DFT results

Within r²SCAN+SOC, Fr₃CsBr₄I₄ [Amm2] (remark: doubtful: it includes the strain energy of another functional's geometry) is found to have a formation energy of -1.34 eV/atom.

Hf₂Zr₂CN₃ [Pmm2] was studied in rVV10 (remark: doubtful: it includes the strain energy of another functional's geometry), where its formation energy equals -1.61 eV/atom.

CsKSe [R3̄m] was studied in r²SCAN+D4 (remark: doubtful: it includes the strain energy of another functional's geometry), where its formation energy equals -1.26 eV/atom.

lithium zinc orthophosphate [I4̄] was studied in RPA@r²SCAN, where its formation energy equals -2.34 eV/atom.

delta′-dititanium nitride was studied in TM, where its formation energy equals -1.37 eV/atom. Experimentally, Ti2N (P42/mnm) has a formation enthalpy of -397.4 kJ/mol (handbook value quoted as experimental).

Ti₃C₂P [P6₃/mmc] was studied in PET-MAD-S 1.6 (machine-learned potential), where its formation energy equals -1.17 eV/atom.

Within PET-OMAD-S (machine-learned potential), Ge₃Sn [R3m] is found to have a formation energy of 0.05 eV/atom.

Within r2SCAN, Ca2Pd2Ag [Immm] is found to have a formation energy of -0.61 eV/atom.

Within LAK, 6H-zinc monosulfide (remark: doubtful: it includes the strain energy of another functional's geometry) is found to have a formation energy of -1.11 eV/atom. Measurements on ZnS (phase not stated) find a formation enthalpy of -48.5 kcal/mol (298 K).

TaWSi₂C₄ [P3m1] was studied in PBEsol, where its formation energy equals 0.11 eV/atom.

Within HSE06, SrCuPb [P63/mmc] (remark: doubtful: it relaxed to a cell whose proportions differ from the given one's by over 8%) is found to have a formation energy of -0.32 eV/atom.

Within RPA@r²SCAN, TiMnRhGe [F4̄3m] is found to have a formation energy of -0.61 eV/atom.

Within rMS-RPBEl, PdNiCuSi [I4̄m2] is found to have a formation energy of -0.36 eV/atom.

Within PBEsol, TaPdGeSi [Pmn2₁] is found to have a formation energy of -0.29 eV/atom.

Cu₂Au₇ [P3̄1m] was studied in PBEsol, where its formation energy equals 0.00 eV/atom.

Within r2SCAN, CaAgZn₂Al [Imm2] is found to have a formation energy of -0.24 eV/atom.